Simulation summary

PET-MAD-S 1.6 (machine-learned potential) predicts that K2HgSiSe4 [I-42m] has an elastic constant C44 of 8.77 GPa, a Poisson's ratio (Hill average) of 0.281, a longitudinal speed of sound in a polycrystal of 2.896 km/s, a transverse speed of sound in a polycrystal of 1.598 km/s and an elastic Debye temperature of 175.6 K. PET-MAD-S 1.6 (machine-learned potential) predicts that SrSe3 [Pc] has a volume of 29.0 Å³/atom. HSE06+D3(BJ) gives Bi3S3O2 [I4/mmm] (-1.5% uniaxial strain along [100]) a volume of 19.7 Å³/atom. Experimentally, unstrained Bi3S3O2 (I4/mmm) has a volume of 20.31 Å³/atom (diffraction). GGA-PBEsol predicts that BaNiAs [P$\bar{6}$m2, No. 187] has a volume of 23.1 Å³/atom. PET-OMAD-S (machine-learned potential) gives Hf$_{2}$ZnCu [P4/mmm, No. 123] (remark: without LO-TO splitting) a highest zone-center phonon frequency of 170 cm-1. GGA-PBEsol gives ordered Cs$_{0.5}$Na$_{0.5}$HI$_{2}$ [I422, No. 97] a lowest optical phonon at the zone centre (negative if imaginary) of -56.50 cm⁻¹, a mean electronic relative permittivity of 3.682, a long-wavelength refractive index (mean over directions) of 1.919 and a birefringence (extraordinary less ordinary index) of -0.295. MACE-MPA-0 (machine-learned potential) predicts that wolframite-type InVO$_{4}$ [P2/c, No. 13] ((001) biaxial strain, ε = -3%) has a volume of 11.1 Å³/atom. In the lab, unstrained InVO4 (Cmcm) shows a volume of 13.53 Å³/atom (diffraction). r²SCAN predicts that KCdSbCl6 [P312] has a static dielectric constant of 12.3.